First-principles data

[r2SCAN meta-GGA] Al2S3, zinc on the aluminum site (6-fold site) in a sheet, 1 in every 8 substituted (remark: doubtful): valence band maximum below the vacuum level = 6.74 eV
[HSE06 hybrid DFT] Ga3Al2P2Sb3 (R3m), (11-20) surface, 8.3 Å thick film: electron affinity χ = 3.89 eV
[r2SCAN+rVV10] Cd5S2Se2Te (Cm), antimony on the tellurium site, 1 in every 4 substituted (remark: doubtful: it includes the strain energy of another functional's geometry): energy of substitution = 1.74 eV
[r2SCAN+SOC] La2ZnGa2 (C2/m) (remark: doubtful: it includes the strain energy of another functional's geometry): formation energy from the elements = -0.64 eV atom⁻¹
[rVV10] MnSb2S4 (P-1), chlorine on the sulfur site (site 2 of 4), 1 in every 16 substituted (remark: not the ground state; doubtful: the moment doesn't fit the electron count, so bands are partly filled on this k-mesh): total magnetic moment per cell = 19.62 μ_B, highest spin moment of any atom = 4.250 μ_B
[HISS] NiAg2Cu4 (I4mm), neutral antisite nickel on the copper sublattice (next to 12 Cu and 1 Ni), supercell of 35 atoms: density of states within about 0.4 eV of the Fermi energy = 0.223 states/eV per atom
[SevenNet-0 (machine-learned potential)] BaGa (I4/mmm), (100) surface, 3.7 Å thick film: surface formation energy = 0.44 J m-2
[MACE-MPA-0 (machine-learned potential)] NbCrN (P4/nmm): V/N = 11.3 Å³ per atom [experiment: volume 11.36 Å³/atom (diffraction)]